K$_3$Co$_2$Cl$_7$ in I4/mmm was studied in LDA (remark: doubtful), where its average DOS within approximately ±0.4 eV of the Fermi level equals 0.794 states/eV per atom and its spin polarization around the Fermi energy equals -73.99 %.

WMo2 in Fmmm (+0.75% biaxial strain in the (001) plane) was studied in SevenNet-l3i5 (machine-learned potential), where its strain-induced change in total energy equals 1.377 meV atom⁻¹ and its mean in-plane stress σ$_∥$ (positive = tensile) equals 1.804 GPa.

Na2TaNbO6 in R3 was studied in PBEsol, where its m$_e$* equals 0.71 m_0.

Within HSE03, MgAl2SiO6 in P-6m2 (at 3 GPa) is found to have a calculated smallest direct gap of 2.823 eV.

tetragonal perovskite barium titanate (+1% (100) biaxial strain) was studied in PBEsol, where its volume equals 12.8 Å^3/atom. As measured, unstrained BaTiO3 (P4mm) has a volume of 12.86 Å³/atom (diffraction).

trigonal selenium in P3$_1$21 was studied in PBE, where its polycrystalline shear modulus in the Voigt-Reuss-Hill approximation equals 7.23 GPa, its E$_{VRH}$ equals 17.69 GPa, its C11 equals 9.24 GPa, its C12 equals 3.04 GPa and its C13 equals 10.73 GPa. As measured, Se (P3121) has a shear modulus of 9.2 GPa (hexagonal, 300 K, Voigt-Reuss-Hill average of measured single-crystal constants), a Young's modulus of 24 GPa, a C11 of 18.7 GPa (hexagonal, single crystal, 300 K), a C12 of 7.3 GPa (trigonal, single crystal, 298 K) and a C13 of 20.2 GPa (single crystal).

Within PBE, TlAu3S2 in C2/m is found to have a ⟨d$_{NN}$⟩ (Tl site, 12-fold coordination) of 3.610 angstrom.

spinel ZnSc$_2$O$_4$ (+2% biaxial strain parallel to (001), zero out-of-plane strain) was studied in PBEsol, where its nearest-neighbor distance averaged over all atoms equals 2.070 angstrom, its shortest Sc–neighbor distance in the first coordination shell equals 2.111 angstrom and its longest Sc–neighbour distance in the first coordination sphere equals 2.127 angstrom.

Ga$_2$AlSbAs$_2$ in I$\bar{4}$m2 was studied in PBEsol+D3(BJ), where its calculated smallest direct gap equals 0.429 eV.

SnCdS$_2$ in P4mm was studied in PBEsol (remark: doubtful), where its average DOS within approximately ±0.2 eV of the Fermi level equals 0.145 states/eV per atom.

MnFe$_2$Co$_3$Ni$_6$ in Pmm2 was studied in PET-OMat-S (machine-learned potential), where its E$_{form}$ equals -0.06 eV/atom.

Y2Sc4AlN7 in Imm2 was studied in PET-OMAD-S (machine-learned potential), where its E$_{form}$ equals -1.80 eV/atom.